DFT results

1. HfRuCuSi2 in I-4m2: MACE-MPA-0 (machine-learned potential) shear modulus (Hill average) 67.19 GPa, Young's modulus (Hill average) 179.8 GPa, elastic constant C11 220.8 GPa, elastic constant C12 145.2 GPa, elastic constant C13 158.2 GPa, elastic constant C33 336.9 GPa
2. BiGa3Te6 in R3m, on the lattice of BiSb3Te6: DFT (LDA) density of states within about 0.2 eV of the Fermi level 0.333 states/eV per atom
3. Ga1 La1 Y2 in P4/mmm, No. 123: rev-vdW-DF2 volume 28.6 Å³ per atom
4. Ir4P4Te3S in R3, -1.5% biaxial strain in the (0001) plane: DFT-PBEsol lowest optical phonon at the zone centre (negative if imaginary) 112.1 cm⁻¹
5. O6 Se1 Sn1 Sr1 in P312, No. 149: DFT-r2SCAN calculated band gap 3.00 eV
6. α-VIr: PET-OMat-S (machine-learned potential) volume 13.8 Å³ per atom [expt.: volume = 13.67 Å³/atom (diffraction)]
7. As3 B3 Ga2 Sb2 in Imm2, No. 44: DFT-HSE06 formation energy 0.06 eV per atom
8. As3 Bi1 Tl4 in Amm2, No. 38: DFT-PBEsol lowest optical phonon at the zone centre (negative if imaginary) 10.45 cm⁻¹